Computed values

* AlSb [F-43m], (110) surface, 8.8 Å film: HSE06@PBE calculated band gap 1.37 eV [observed: bulk AlSb (F-43m): band gap 1.68 eV (27 K)]
* ZrWN2 [P-6m2], (11-20) surface, 5.5 Å film: BLYP calculated band gap 0.00 eV
* (110)-oriented inverse Heusler CoMn$_{2}$Si surface, t$_{film}$ = 4.0 Å: DFT-r2SCAN calculated band gap 0.00 eV
* copper indium telluride (CuInTe$_{2}$) [I-42d]: DFT (LDA) (remark: doubtful: the gap is so narrow that the bands may be crossed or inverted) calculated band gap 0.09 eV [observed: band gap 0.97 eV (single crystal, 300 K, direct, n-type, In-annealed, optical absorption)]
* CuBiOTe [P4/nmm], (100) surface, 4.0 Å film: DFT-r2SCAN (remark: doubtful: so small a gap may close between the k-points) calculated band gap 0.06 eV [observed: bulk CuBiOTe (P4/nmm): optical gap 0.4 eV (optical absorption)]
* monoclinic ClKO$_{3}$: DFT-PBEsol calculated band gap 5.38 eV [observed: band gap 8.0 eV (reflection and photoemission yield spectra)]
* (110)-oriented rock-salt BaTe surface, t$_{film}$ = 17.5 Å: HSE06@PBE calculated band gap 2.02 eV
* (0001)-oriented rhombohedral In$_{2}$O$_{3}$ surface, t$_{film}$ = 4.9 Å: rev-vdW-DF2 calculated band gap 1.09 eV [observed: bulk In2O3 (corundum (α), R-3c): optical gap 3.7 eV]
* In4AsP3 [P-43m]: DFT-HSE06 calculated band gap 0.97 eV
* Ga$_{2}$SSe [C2/m], isolated sheet, 1 monolayer: r2SCAN+rVV10 calculated band gap 2.67 eV
* CsCl-type CsH [Pm-3m]: HSEsol calculated band gap 3.35 eV [observed: CsH (Fm-3m): band gap 4.4 eV (at zero pressure)]
* indium gallium zinc oxide (InGaZnO$_{4}$) [R3m]: DFT-PBEsol calculated band gap 1.18 eV [observed: InGaZnO4 (R-3m): band gap 3.27 eV (powder, optical gap)]